Simulation summary

GGA-PBEsol run on rock-salt CsBr (Fm-3m) (remark: doubtful) finished: directionally averaged hole effective mass (harmonic mean) = 1.380 m₀
revPBE run on geikielite (magnesium metatitanate) (remark: doubtful) finished: directionally averaged hole effective mass (harmonic mean) = 2.554 m₀
r²SCAN run on barium carbonate (BaCO₃) (R3m) finished: directionally averaged hole effective mass (harmonic mean) = 2.627 m₀
SCAN run on HfSiC₂ (R3m), -1.2% biaxial strain in the (0001) plane (remark: doubtful) finished: directionally averaged hole effective mass (harmonic mean) = 1.158 m₀
LDA run on KCdP (P4/nmm) (remark: doubtful) finished: directionally averaged hole effective mass (harmonic mean) = 0.474 m₀
GGA-PBEsol run on LiPGeO₄ (I4̄) (remark: doubtful) finished: directionally averaged hole effective mass (harmonic mean) = 2.706 m₀
LDA run on antifluorite lithia, +2% biaxial strain in the (001) plane, other dimensions held finished: directionally averaged hole effective mass (harmonic mean) = 1.314 m₀, strain energy E_s = 4.061 meV/atom, mean biaxial stress (tension positive) = 4.727 GPa
GGA-PBEsol run on antifluorite potassium telluride, +2% uniaxial strain along [001], other dimensions held (remark: doubtful) finished: directionally averaged hole effective mass (harmonic mean) = 2.381 m₀
GGA-PBEsol run on indium(III) phosphide (InP), -1.2% uniaxial strain along [111] finished: directionally averaged hole effective mass (harmonic mean) = 0.116 m₀, shear modulus (VRH average) = 31.99 GPa, E_VRH = 83.04 GPa, strain energy E_s = 1.213 meV/atom, uniaxial stress (tension positive) = -1.265 GPa; vs observed: unstrained InP (F-43m): Young's modulus = 86 GPa; unstrained InP (sphalerite, F-43m): hole mass = 0.4 m_e; unstrained InP (zincblende, F-43m): shear modulus = 36.5 GPa (isotropic polycrystal average)
LDA run on nitratine (NaNO3) (R-3c) (remark: doubtful) finished: directionally averaged hole effective mass (harmonic mean) = 6.232 m₀
GGA-PBE run on δ-HAlO₂ (Pmn2₁), +1.5% biaxial strain in the (001) plane (remark: doubtful) finished: directionally averaged hole effective mass (harmonic mean) = 1.990 m₀
GGA-PBEsol run on TaNaN₂ (R3̄m) (remark: doubtful) finished: directionally averaged hole effective mass (harmonic mean) = 0.338 m₀
GGA-PBEsol run on Al3P2As (Imm2) finished: directionally averaged hole effective mass (harmonic mean) = 0.355 m₀, shear modulus (VRH average) = 43.65 GPa, E_VRH = 111.2 GPa, ν_VRH = 0.274, empirically estimated Vickers hardness = 6.592 GPa
LDA run on hexagonal lanthana (P3̄m1) (remark: doubtful) finished: directionally averaged hole effective mass (harmonic mean) = 1.605 m₀
mBJ run on rocksalt lithium iodide, -0.75% biaxial strain in the (001) plane finished: directionally averaged hole effective mass (harmonic mean) = 0.779 m₀
GGA-PBEsol run on HGaO₂ (Pnnm), on the lattice of HAlO2 (remark: doubtful) finished: directionally averaged hole effective mass (harmonic mean) = 1.423 m₀
optB88-vdW run on ScGa₂N₃ (I4̄m2) finished: directionally averaged hole effective mass (harmonic mean) = 0.960 m₀
GLLB-SC run on wurtzite ZnO (P63mc) finished: directionally averaged hole effective mass (harmonic mean) = 0.597 m₀; vs observed: hole mass = 0.59 m_e (wurtzite, single value)
GGA-PBEsol run on zinc telluride (ZnTe), at 1 GPa finished: directionally averaged hole effective mass (harmonic mean) = 0.188 m₀, shear modulus (VRH average) = 24.27 GPa, E_VRH = 63.71 GPa, C11 = 77.37 GPa, C12 = 46.26 GPa; vs observed: ZnTe (F-43m) at ambient pressure: shear modulus = 23.5 GPa, Young's modulus = 61.1 GPa; ZnTe (cubic, F-43m) at ambient pressure: C11 = 71.3 GPa, C12 = 40.9 GPa; ZnTe (zinc blende, F-43m) at ambient pressure: hole mass = 0.6 m_e (single value)
LDA run on GaB₂N₂P (P3m1), on the lattice of AlB2N2P finished: directionally averaged hole effective mass (harmonic mean) = 0.378 m₀
vdW-DF run on wurtzite zinc sulphide (P6₃mc), -2% uniaxial strain along [0001] finished: directionally averaged hole effective mass (harmonic mean) = 0.421 m₀, strain energy E_s = 2.227 meV/atom, uniaxial stress (tension positive) = -1.760 GPa; vs observed: unstrained ZnS (P63mc): hole mass = 1.4 m_e (along c, top)
PBE+D3 run on B₂AsSb (R3m) finished: directionally averaged hole effective mass (harmonic mean) = 0.225 m₀
MS2 run on Zn₂MgS₃ (I4̄m2) finished: directionally averaged hole effective mass (harmonic mean) = 0.506 m₀
LDA run on SrCaMg4Sb4 (C2/m) finished: directionally averaged hole effective mass (harmonic mean) = 0.215 m₀, CaMg₂Sb₂–SrMg₂Sb₂ mixing energy (P3̄m1 endmembers as reference) = 4.273 meV/atom